First-principles data

MACE-MPA-0 (machine-learned potential) gives intermetallic Co2PtNi8 [C2/m, no. 12] an incompressibility of 219 GPa.
r2SCAN gives Cs2CrClBr5 [I4mm, no. 107] (ferromagnetic (001) planes stacked antiferromagnetically) a density of electronic states g(E) within roughly 0.4 eV on either side of the Fermi level of 1.063 states/eV per atom, a highest spin moment of any atom of 2.836 Bohr magnetons and an energy difference ΔE relative to the ferromagnetically initialised solution of -0.68 meV per Cr atom.
HSE12 gives Mg2Sc3MnS8 (magnesium scandium manganese sulfide) [R-3m, no. 166] a magnetization M of 0.29 μB per atom.
PBEsol gives BaSb3 (barium antimonide) [P21/c, no. 14] (-3.6% biaxial strain parallel to (001)) an average volume per atom of 33.4 Å³ per atom.
LAK predicts that RuBiO3 (ruthenium bismuth oxide) [Pm-3m, no. 221] (in the unit cell of CrBiO3) has a computed E_g of 0.00 eV.
vdW-DF-cx predicts that intermetallic ScRhPtSn [I-4m2, no. 119] (remark: doubtful: it includes the strain energy of another functional's geometry) has a ΔE_f of -0.92 eV/atom.
SevenNet-0 (machine-learned potential) gives Sr4Ga3Ge (strontium gallium germanide) [Pmm2, no. 25] a ΔE_f of -0.51 eV/atom.
r2SCAN gives sodium phosphide [Pm-3m, no. 221] an effective mass of electrons of 0.22 m₀.
PBEsol gives Sc2BC2 [I4/mmm] (+1.5% biaxial strain in the (001) plane) an a-axis lattice constant of 3.351 angstrom, a length of lattice vector c of 10.59 angstrom, a theoretical density of 3.486 g cm⁻³, a mean distance to the closest neighbouring atom of 1.770 angstrom, a minimum first-shell coordination distance d_min of C of 1.483 angstrom and a distance from C to its farthest first-shell neighbor of 1.483 angstrom. In the lab, unstrained Sc2BC2 (I4/mmm) shows a = 3.326, c = 10.674 Å (diffraction).
PBEsol predicts that Pt2Al3 [P63/mmc] has a density of electronic states g(E) within roughly 0.2 eV on either side of the Fermi level of 0.415 states/eV per atom.
BLYP predicts that Ti2IrPtNi2Zn2 [P-4m2, no. 115] has a density of electronic states g(E) within roughly 0.2 eV on either side of the Fermi level of 0.637 states/eV per atom.
optB86b-vdW predicts that TaS2 [Pa-3] (remark: doubtful: it includes the strain energy of another functional's geometry) has an energy per atom referenced to the P42/mnm structure of 245.9 meV/atom.
MACE-MPA-0 (machine-learned potential) gives triuranium octoxide [Cmmm, no. 65] (C222 starting geometry) an average volume per atom of 15.5 Å³ per atom. In the lab, U3O8 (C222) shows a volume of 15.08 Å³/atom (diffraction).
LDA predicts that intermetallic RhCu2 [Cmcm, no. 63] has a ΔE_f of 0.11 eV/atom.
PET-OMAD-S (machine-learned potential) gives intermetallic Sr4Zn [I4/mmm, no. 139] (-1.2% biaxial strain parallel to (100)) an average volume per atom of 41.0 Å³ per atom.
GAM gives intermetallic MnPdNi [C2/m, no. 12] a computed E_g of 0.00 eV.
HSEsol gives Co3NiAl2 [Cm] (+1.6% biaxial strain in the (100) plane) a computed E_g of 0.00 eV.
r²SCAN+D3(BJ) gives CuOBr [Pna21, no. 33] a ΔE_f of -0.46 eV/atom.
r2SCAN predicts that AlB2-type tantalum diboride (-1% [0001] uniaxial strain) has a density of electronic states g(E) within roughly 0.2 eV on either side of the Fermi level of 0.313 states/eV per atom, a mean Fermi speed of 9.227 10⁵ m/s, an energy difference ΔE with respect to the unstrained lattice of 1.050 meV/atom and a uniaxial stress (+ tensile, − compressive) of -3.542 GPa.
PBEsol gives Co7GeSi6 [P4/mmm, no. 123] an a-axis lattice constant of 2.719 angstrom, a length of lattice vector c of 20.22 angstrom, a theoretical density of 7.263 g cm⁻³ and a mean distance to the closest neighbouring atom of 2.384 angstrom.
optPBE-vdW predicts that Ca2CrSbO6 [C2/m] (spins up-up-down) has a magnetization M of 0.10 μB per atom. As measured, Ca2CrSbO6 (P21/c) has a saturation moment per atom of 0.235 μB (polycrystal, 2 K, magnetization).
HSE06+D3(BJ) gives C2MgN2Se2 [P21/c, no. 14] an effective mass of electrons of 1.18 m₀.
MS-PBEl predicts that NbMo3Se6Te2 [Cm] has a density of electronic states g(E) within roughly 0.4 eV on either side of the Fermi level of 0.314 states/eV per atom.
HSE06 gives gallium vanadate [Cmcm, no. 63] (+1.5% [100] uniaxial strain) a distance from O to its farthest first-shell neighbor of 2.012 angstrom and a mean strain normal to the load axis of -0.565 %.
r²SCAN+rVV10 gives Mo2Pt2Se5Te3 [P3m1, no. 156] a single-crystal elastic constant C44 of 13.83 GPa and a ν_VRH of 0.254.
PBEsol predicts that Cs4BiAsO5 [Cm, no. 8] has a ΔE_f of -1.50 eV/atom.
PBEsol+U+D3(BJ) gives elpasolite cesium sodium indium chloride a ν_VRH of 0.264, a longitudinal sound speed in the polycrystalline material of 3.479 km/s, a transverse sound velocity v_t of the polycrystalline aggregate of 1.970 km/s and a Debye temperature derived from elastic moduli of 216.0 K.
r2SCAN gives intermetallic ScMo2AlIn3 [Cmmm, no. 65] (Cmmm-ordered, unlike-pair fraction 50%) a ΔE_f of -0.08 eV/atom.
r2SCAN predicts that Mo3Al2C [P4132] has a density of electronic states g(E) within roughly 0.4 eV on either side of the Fermi level of 0.629 states/eV per atom.
PBEsol predicts that γ-tellurium dioxide (-1% [001] uniaxial strain) has an average volume per atom of 14.9 Å³ per atom. Experimentally, unstrained TeO2 (P212121) has a volume of 15.23 Å³/atom (diffraction).
HSE06 predicts that La2TiZnTa2O2 [P-4m2, no. 115] (remark: without LO-TO splitting) has a top zone-centre optical mode of 513 1/cm.
r²SCAN+rVV10 predicts that Ni2SbPO8 [Imm2, no. 44] (remark: doubtful: it includes the strain energy of another functional's geometry) has a ΔE_f of -1.49 eV/atom.